{"formula": "PbCdAsP", "sg": "I2_12_12_1", "case": "superlattice with 1/1 periodicity", "xc": "hybrid DFT (HSE06)", "remark": "doubtful: it includes the strain energy of another functional's geometry", "formation energy [eV/atom]": 0.01}
{"formula": "BiAu4In2Sb", "sg": "Amm2", "case": "superlattice with 2/2 periodicity", "xc": "DFT (r2SCAN)", "formation energy [eV/atom]": -0.11}
{"formula": "GaAlSeS", "case": "sheet, two layers, turned 180°, Se over Se", "xc": "PBEsol+D3(BJ)", "binding energy of the two layers [J/m²]": 0.433}
{"formula": "FeCoZnSi", "sg": "Pmma", "case": "2 + 2 superlattice", "xc": "PBEsol+SOC", "net magnetic moment [μB/atom]": 0.10}
{"formula": "Cd4AuRh", "sg": "P4/mmm", "xc": "PET-MAD-S 1.6 (machine-learned potential)", "elastic constant C44 [GPa]": 11.22, "highest zone-centre vibration of the computed cell [cm⁻¹]": 177.7, "Poisson's ratio (Hill average)": 0.433, "longitudinal speed of sound in a polycrystal [km/s]": 3.051, "transverse speed of sound in a polycrystal [km/s]": 1.049, "elastic Debye temperature [K]": 126.3}
{"formula": "SiGeS4", "sg": "Pc", "case": "2 + 2 superlattice", "xc": "DFT (PBEsol)", "mean electronic relative permittivity": 5.821, "long-wavelength refractive index (mean over directions)": 2.413}
{"formula": "TiZrBa2O6", "sg": "Cmcm", "case": "superlattice with 2/2 periodicity", "expt.": "TiZrBa2O6 (alloy, Pm-3m): band gap = 3.3 eV (diffuse reflectance)", "xc": "hybrid DFT (HSE06)", "remark": "doubtful: two programs disagree under PBEsol", "theoretical band gap [eV]": 3.81}
{"formula": "Ge2AsP", "sg": "Amm2", "case": "superlattice with 1/1 periodicity", "xc": "PET-OMat-S (machine-learned potential)", "volume [Å³/atom]": 19.7}
{"formula": "SrMg2Sn2", "sg": "I4/mmm", "xc": "DFT (PBEsol)", "formation energy [eV/atom]": -0.47}
{"formula": "Pd2IrFeLa2Sb4", "sg": "P2_1/m", "case": "superlattice with 2/2 periodicity", "xc": "DFT (r2SCAN)", "formation energy [eV/atom]": -0.77}
{"formula": "BiInNiCo", "sg": "Pmn2_1", "xc": "hybrid DFT (HSE06)", "remark": "doubtful: it includes the strain energy of another functional's geometry", "formation energy [eV/atom]": 0.21}
{"formula": "WMoB4", "sg": "R3m", "case": "superlattice with 1/1 periodicity", "xc": "SevenNet-l3i5 (machine-learned potential)", "bulk modulus [GPa]": 332}
{"formula": "wurtzite AlN", "sg": "P6_3mc", "expt.": "Debye temperature = 1150 K (wurtzite)", "xc": "vdW-DF-cx", "elastic Debye temperature [K]": 919.3}
{"formula": "AgCdZn4NiFe", "sg": "Pmm2", "case": "superlattice with 2/2 periodicity", "xc": "SOGGA", "density of states within about 0.4 eV of the Fermi level [states/eV per atom]": 0.530, "spin polarisation near the Fermi level [%]": -27.26, "largest spin moment on one atom [μB]": 2.398}
{"formula": "L12 MnNi3", "sg": "Pm-3m", "expt.": "saturation moment per atom = 1.015 μB (ordered, annealed 3 weeks at 470 C, extrapolated to infinite field and 0 K, specific magnetization)", "xc": "hybrid DFT (HSE06)", "net magnetic moment [μB/atom]": 1.44}
{"formula": "Ga2AuPdZr2", "sg": "P-3m1", "case": "superlattice with 2/2 periodicity", "xc": "DFT (PBEsol)", "density of states within about 0.4 eV of the Fermi level [states/eV per atom]": 0.553, "shear modulus (Hill average) [GPa]": 61.54, "Young's modulus (Hill average) [GPa]": 161.1, "Poisson's ratio (Hill average)": 0.309, "longitudinal speed of sound in a polycrystal [km/s]": 4.701, "transverse speed of sound in a polycrystal [km/s]": 2.474}
{"formula": "Ce2Se2BrCl", "sg": "P-4m2", "case": "1 + 1 superlattice", "xc": "PBEsol+SOC", "remark": "doubtful: differences from other cells or methods may come from unequal k-meshes, smearings or other settings", "density of states within about 0.4 eV of the Fermi level [states/eV per atom]": 2.379, "largest spin moment on one atom [μB]": 0.865, "largest orbital moment on one atom, in size [μB]": 1.072}
{"formula": "PtNiGe4", "sg": "P2_12_12", "case": "superlattice with 2/2 periodicity", "xc": "DFT (PBEsol)", "elastic Debye temperature [K]": 317.1}
{"formula": "CaSi2", "sg": "I4_1/amd", "xc": "mTASK", "density of states within about 0.4 eV of the Fermi level [states/eV per atom]": 0.219}
{"formula": "Sr2H2O2ClBr", "sg": "P3m1", "xc": "DFT (PBEsol)", "bulk modulus [GPa]": 39}
{"formula": "CdMgAt4", "sg": "I-4", "case": "superlattice with 1/1 periodicity", "xc": "r2SCAN+SOC", "formation energy [eV/atom]": -0.63}
{"formula": "Pt6AlGa", "sg": "Fm-3m", "case": "1 + 1 superlattice", "xc": "PET-MAD-S 1.6 (machine-learned potential)", "bulk modulus [GPa]": 215}
{"formula": "ReLi2S3", "sg": "R-3c", "xc": "OFR2", "density of states within about 0.4 eV of the Fermi level [states/eV per atom]": 0.492}
{"formula": "LaBaNO", "sg": "R3m", "xc": "AM05", "theoretical band gap [eV]": 0.94}
{"formula": "W3Au", "sg": "Pm-3n", "xc": "DFT-LDA", "remark": "doubtful: it includes the strain energy of another functional's geometry", "formation energy [eV/atom]": 0.32}
{"formula": "gamma-MoC", "xc": "DFT (PBEsol)", "volume [Å³/atom]": 10.1}
{"formula": "Mn4TiTaB2", "sg": "Amm2", "case": "superlattice with 1/1 periodicity", "xc": "DFT (r2SCAN)", "density of states within about 0.4 eV of the Fermi level [states/eV per atom]": 0.702, "spin polarisation near the Fermi level [%]": 24.92, "largest spin moment on one atom [μB]": 1.270}
{"formula": "Ni3Co2Fe3Mo2", "sg": "Pm", "case": "superlattice with 1/1 periodicity", "xc": "MACE-MPA-0 (machine-learned potential)", "volume [Å³/atom]": 11.9}
{"formula": "Zr8Rh2FeNi", "sg": "P422", "case": "1 + 1 superlattice", "xc": "PBEsol+DMFT", "largest lasting moment of a d shell in the paramagnet [μB]": 0.323, "largest instantaneous moment of a d shell [μB]": 1.791, "mass enhancement of the quasiparticles": 1.071}
{"formula": "YSiGe", "sg": "P2/c", "case": "superlattice with 2/2 periodicity", "xc": "hybrid DFT (HSE06)", "theoretical band gap [eV]": 0.00}
{"formula": "Mn2SSe2", "case": "2D sheet", "xc": "r2SCAN+rVV10", "formation energy [eV/atom]": -0.79}
{"formula": "BiMg2Ba2SbH2", "sg": "P2_1/m", "case": "superlattice with 2/2 periodicity", "xc": "GLLB-SC", "hole mass (harmonic mean over directions) [m_e]": 0.445}